| crystal | space group | theory | remark | result | measured |
|---|---|---|---|---|---|
| Eu2 Np1 O6 Sr1 | C2/m | r²SCAN+U | One compound that might be among its lowest competing phases, Eu4Np3O12 (structure by analogy, space group P1, with 19 atoms in its primitive cell), went uncalculated, so the energy above the hull may be too low | hull distance 96 meV/atom | - |
| O7 U1 Y3 | Cmcm | r²SCAN+U | - | net spin moment 0.09 Bohr magnetons per atom | - |
| Cu4 Ga4 Zr3 | Immm | r2SCAN meta-GGA | - | 4p orbital population per Ga atom (occupied states) 2.7; occupied Ga 4p band centre relative to E_F -2.62 eV | - |
| BaCeAgSe3 | Cmcm | r²SCAN+rVV10 | - | Ce magnetic moment 1.01 μ_B | - |
| Cs2UO2Se2 | C2/m | r²SCAN shifted to the HSE06 gap with spin–orbit coupling | - | refractive index for 589 nm light polarised at an angle of 20° to the a-axis 2.02; index of refraction at 589 nm for light polarized 10° from the c-axis 2.38; b-axis refractive index at 589 nm 2.95 | - |
| Bi1 O6 Sb1 V1 | C2/c | r²SCAN+U | - | electron effective mass m* 2.30 mₑ | - |
| Ba1 Mo2 O8 Sr1 | I-4m2 | r2SCAN meta-GGA | - | average Bader charge of Ba 1.67 e; average Bader charge of Sr 1.71 e; average Bader charge of Mo 2.70 e; average Bader charge of O -1.10 e | - |
| ZrPd7Au4 | P-1 | r2SCAN meta-GGA | - | worst-axis ρ_0λ 22.9 ×10⁻¹⁶ Ω m² | - |
| Al1 C1 Cr1 Mn1 | P-3m1 | r2SCAN meta-GGA | - | electronic density of states at the Fermi level N(E_F) 0.41 per eV per atom | - |
| Bi4 Ca1 Pd3 Sr2 | P-4m2 | r²SCAN+rVV10 | - | bulk modulus B 60 GPa | - |
| As2 Cs1 Cu3 K2 | R-3m | r²SCAN+rVV10 | - | effective mass of conduction electrons within the a–b plane 0.32 mₑ; electron effective mass along the c axis 0.47 mₑ | - |
| Cl12 Np1 Tl6 | P-1 | r²SCAN+U | - | net spin moment 0.00 Bohr magnetons per atom | - |
| K3InPu2S6 | C2/m | r²SCAN+rVV10 | - | net spin moment 0.00 Bohr magnetons per atom | - |
| Br6 Tc1 Tl2 | Fm-3m | r²SCAN+rVV10 | - | calculated band-gap energy 1.67 eV | - |
| 3c-Fe7Se8 | - | r2SCAN meta-GGA | - | effective density of states for holes at T = 300 K 2e+20 per cm³; VB1–VB2 splitting in the spin channel of the VBM 0.00 eV; energy separation between the spin-up and spin-down valence-band maxima 0.00 eV | - |
| Ce1 Cs3 F6 | Fm-3m | r²SCAN+U | - | atomic volume 26.4 A^3/atom | volume 24.48 Å³/atom (diffraction) |
| K2CoSi4O10 | P-1 | r²SCAN+U | - | nearest-neighbour bond length d(Si–O) 1.57 Å; nearest-neighbour bond length d(Co–O) 1.97 Å; nearest-neighbour bond length d(K–O) 2.60 Å | - |
| Bi1 O4 U3 | P4/mmm | r²SCAN+U | - | ΔH_f -2.88 eV atom⁻¹ | - |
| Ge3 Ni1 Pt2 | C2/m | r2SCAN meta-GGA | - | 3d orbital population per Ni atom (occupied states) 8.9; occupied Ni 3d band centre relative to E_F -2.31 eV; 5d orbital population per Pt atom (occupied states) 8.9; occupied Pt 5d band centre relative to E_F -4.29 eV; 4s orbital population per Ge atom (occupied states) 1.5; occupied Ge 4s band centre relative to E_F -9.13 eV | - |
| In1 La1 Pt1 Rh1 | P-6m2 | r2SCAN meta-GGA | - | bandwidth of hyperbolic dispersion 0.00 eV; average interband dielectric loss factor ε″ over the 800–2500 nm band 41 | - |
| SrSc4O6 | Cmcm | r2SCAN meta-GGA | - | unscreened plasma frequency 2.74 eV; Fermi velocity v_F (rms) 3.27 ×10⁵ m/s; electrical resistivity times electron MFP 23.5 ×10⁻¹⁶ Ω m²; ω_p,min 1.11 eV; largest intraband plasma frequency 3.32 eV; best-axis ρλ 16.9 ×10⁻¹⁶ Ω m² | - |
| Be1 Cu2 Sn1 Te4 | I-4 | r²SCAN+rVV10 | - | bulk modulus B 57 GPa | - |
| Fe3 Rh2 | C2/m | r2SCAN meta-GGA | - | ΔH_f -0.14 eV atom⁻¹ | - |
| YGaPo2 | R-3m | r²SCAN+rVV10 | - | ΔH_f -0.81 eV atom⁻¹ | - |
| Au1 Br3 I1 | P1 | r²SCAN+rVV10 | - | nearest-neighbour bond length d(Au–Br) 2.42 Å; nearest-neighbour bond length d(Au–I) 2.59 Å | - |
| B4 F2 Nd4 O11 | C2/c | r2SCAN meta-GGA | - | fluorine electric field gradient (V_zz) -2.29 ×10²¹ V/m²; asymmetry parameter of the electric field gradient at F 0.52 | - |
| Se8 Sn3 Te1 | R-3m | r²SCAN+rVV10 | - | ΔH_f -0.32 eV atom⁻¹ | - |
| Si1 Ta4 Te4 | Pbam | r²SCAN+rVV10 | - | L* 69; redness (a*) 1; color parameter b* 4; C* (CIELAB color) 5 | - |
| Al1 Ba2 Bi1 O6 | Fm-3m | r2SCAN meta-GGA | - | pressure derivative of the band gap 62.3 meV/GPa; calculated dE_g/d ln V -9.11 eV; calculated V(∂E_g^dir/∂V) -9.11 eV; bulk modulus of elasticity 146 GPa | - |
| Ce1 P2 Tc4 | Cmmm | r2SCAN meta-GGA | - | unscreened plasma frequency 1.85 eV; Fermi velocity v_F (rms) 1.45 ×10⁵ m/s; electrical resistivity times electron MFP 28.2 ×10⁻¹⁶ Ω m²; ω_p,min 1.18 eV; largest intraband plasma frequency 2.11 eV; best-axis ρλ 22.6 ×10⁻¹⁶ Ω m² | - |
| Au6 Mg1 Zn12 | R-3 | r2SCAN meta-GGA | - | electronic density of states at the Fermi level N(E_F) 0.24 per eV per atom | - |
| Ba2 O6 Os1 Sr1 | I4/m | HSE06 hybrid DFT | - | calculated E_g (direct) 0.98 eV | - |